{"formula": "intermetallic FeCo₄Ni₄", "sg": "I4/mmm", "xc": "PET-OMat-S (machine-learned potential)", "VRH shear modulus G [GPa]": 86.44, "Young's modulus (Voigt–Reuss–Hill average) [GPa]": 223.9, "C11 [GPa]": 332.9, "C12 [GPa]": 64.66, "C13 [GPa]": 150.9, "C33 [GPa]": 238.0}
{"formula": "intermetallic Pd₅Ag₄", "sg": "I4/mmm", "xc": "r2SCAN", "calculated energy gap [eV]": 0.00}
{"formula": "ordered AlAs₀.₅Sb₀.₅", "sg": "R3m", "xc": "r2SCAN", "volume [A^3/atom]": 26.1}
{"formula": "Ni₃InSnS₂ (nickel indium tin sulfide)", "sg": "R3̄m", "case": "(0001) biaxial strain, ε = -1.5%", "xc": "PET-MAD-S 1.6 (machine-learned potential)", "volume [A^3/atom]": 15.8}
{"formula": "Ti2ZrMoC4", "sg": "C2/m", "xc": "PBEsol", "remark": "without LO-TO splitting", "highest phonon wavenumber at q = 0 (without LO–TO splitting) [1/cm]": 706}
{"formula": "MgMoO₄ (magnesium molybdenum oxide)", "sg": "I4₁/a", "measured": "MgMoO4 (monoclinic, C2/m): formation enthalpy -1400.4 kJ/mol (298 K)", "xc": "PBEsol", "ΔEf [eV atom⁻¹]": -2.30}
{"formula": "La2SiBr2", "sg": "R-3m", "xc": "HSE06+D3", "volume [A^3/atom]": 33.8}
{"formula": "Mg₃Cd₂ZnSe₆ (magnesium cadmium zinc selenide)", "sg": "P4̄m2", "xc": "HSE06", "ΔEf [eV atom⁻¹]": -1.10}
{"formula": "Mg₆TiO₈ (magnesium titanium oxide)", "sg": "Fm3̄m", "xc": "r2SCAN", "calculated energy gap [eV]": 4.14}
{"formula": "intermetallic Rh₅Ni", "sg": "P4/mmm", "xc": "PBEsol+SOC", "calculated energy gap [eV]": 0.00}
{"formula": "ordered SnSe₀.₇₅S₀.₂₅", "sg": "C2", "xc": "r2SCAN", "ΔEf [eV atom⁻¹]": -0.25}
{"formula": "MoMnAs (molybdenum manganese arsenide)", "sg": "P4̄3m", "case": "-0.75% [110] uniaxial strain", "xc": "r2SCAN", "calculated energy gap [eV]": 0.00}
{"formula": "CaH2", "sg": "Fm-3m", "measured": "CaH2 (Pnma): volume 11.98 Å³/atom (diffraction)", "xc": "HSE06", "volume [A^3/atom]": 13.3}
{"formula": "NbSiSe", "sg": "P4/nmm", "case": "-1.6% biaxial strain in the (001) plane", "xc": "LDA", "density of states N(E) averaged over approximately EF ± 0.2 eV [states/eV per atom]": 0.442}
{"formula": "CdHgZn₂S₄ (cadmium mercury zinc sulfide)", "sg": "Aem2", "xc": "PBE0-1/3", "calculated energy gap [eV]": 3.38}
{"formula": "MgCu₂GeSe₄", "sg": "I4̄2m", "xc": "r2SCAN", "reciprocal of the direction-averaged inverse hole effective mass [m₀]": 0.254}